{"formula": "zinc iodide", "sg": "#1", "xc": "r2SCAN+rVV10", "compression modulus [GPa]": 15}
{"formula": "Ga8SbAs7", "sg": "#216", "xc": "r²SCAN", "compression modulus [GPa]": 69}
{"formula": "Nb2O5", "sg": "Pmmn", "xc": "r²SCAN", "compression modulus [GPa]": 160}
{"formula": "Mo5TaHTe6Se2", "sg": "#144", "xc": "r²SCAN", "compression modulus [GPa]": 33}
{"formula": "HgTiO3", "sg": "P21/c", "xc": "r²SCAN", "compression modulus [GPa]": 72}
{"formula": "LaCoGa intermetallic", "sg": "#12", "xc": "r²SCAN", "compression modulus [GPa]": 61}
{"formula": "hafnium platinum germanide (HfPtGe)", "sg": "#186", "xc": "r²SCAN", "compression modulus [GPa]": 160}
{"formula": "Mn4GeSi", "sg": "#10", "xc": "r²SCAN", "compression modulus [GPa]": 86}
{"formula": "yttrium nickel rhodium arsenide (Y3Ni2RhAs3)", "sg": "#63", "xc": "r²SCAN", "compression modulus [GPa]": 119}
{"formula": "SbO5As", "sg": "#14", "xc": "r2SCAN+rVV10", "compression modulus [GPa]": 77}
{"formula": "cesium scandium arsenide (CsSc2As2)", "sg": "#139", "xc": "r2SCAN+rVV10", "compression modulus [GPa]": 25}
{"formula": "GdNi3 intermetallic", "sg": "#166", "xc": "r²SCAN", "compression modulus [GPa]": 139}
{"formula": "Rh4Be3 intermetallic", "sg": "#139", "xc": "LDA", "compression modulus [GPa]": 256}
{"formula": "C15b Cu5Zr", "xc": "r²SCAN", "compression modulus [GPa]": 156}
{"formula": "rubidium yttrium fluoride (Rb3YF6)", "sg": "#206", "xc": "r2SCAN+rVV10", "compression modulus [GPa]": 32}
{"formula": "GaNaGe2Se6", "sg": "#9", "xc": "r2SCAN+rVV10", "compression modulus [GPa]": 24}
{"formula": "Ga2VO8As", "sg": "#38", "xc": "r²SCAN", "compression modulus [GPa]": 105}
{"formula": "KCuCO3", "sg": "Cmce", "xc": "r²SCAN", "compression modulus [GPa]": 34}
{"formula": "YTm2SiO5N", "sg": "#36", "xc": "r²SCAN", "compression modulus [GPa]": 160}
{"formula": "lead copper oxide (PbCu6O8)", "sg": "#225", "xc": "r2SCAN+U", "compression modulus [GPa]": 140}
{"formula": "Ra2PoO4", "sg": "#139", "xc": "r²SCAN", "compression modulus [GPa]": 96}
{"formula": "Lu2TiTa2Si4", "sg": "P41", "xc": "r²SCAN", "compression modulus [GPa]": 150}
{"formula": "Bi2Ga4O9", "sg": "Pbam", "expt.": "bulk modulus 102 GPa (synchrotron powder XRD in diamond anvil cell)", "xc": "r²SCAN", "compression modulus [GPa]": 104}
{"formula": "barium aluminum niobate", "sg": "#186", "xc": "r²SCAN", "compression modulus [GPa]": 158}
{"formula": "Hf2Pd5Au intermetallic", "sg": "#123", "xc": "r²SCAN", "compression modulus [GPa]": 186}
{"formula": "palladium telluride (Pd3Te4)", "sg": "#12", "xc": "r²SCAN", "compression modulus [GPa]": 78}
{"formula": "titanium nickel aluminum germanide (Ti2Ni4AlGe)", "sg": "#123", "xc": "r²SCAN", "compression modulus [GPa]": 185}
{"formula": "Ga2InSb2As", "sg": "#36", "xc": "r2SCAN+rVV10", "compression modulus [GPa]": 57}
{"formula": "barium iridium silicide (BaIrSi)", "sg": "#198", "xc": "r²SCAN", "compression modulus [GPa]": 84}
{"formula": "ZrAg6Al2 intermetallic", "sg": "#139", "xc": "GGA-PBEsol", "compression modulus [GPa]": 116}
{"formula": "neodymium copper oxide (NdCuO3)", "sg": "#167", "xc": "r2SCAN+U", "compression modulus [GPa]": 182}
{"formula": "magnesium indium telluride (MgIn3Te4)", "sg": "#221", "xc": "r²SCAN", "compression modulus [GPa]": 48}